Simulation summary

We ran r2SCAN+rVV10 on InZnSbTe in R3̄m, rhombohedral and found that its incompressibility is 40 GPa.
As measured, NiSi (Pmmn) has a bulk modulus of 162 GPa (powder, 300 K, diamond anvil cell XRD to 44 GPa). We ran r²SCAN on nickel monosilicide (NiSi) in Pmmn, orthorhombic and found that its incompressibility is 186 GPa.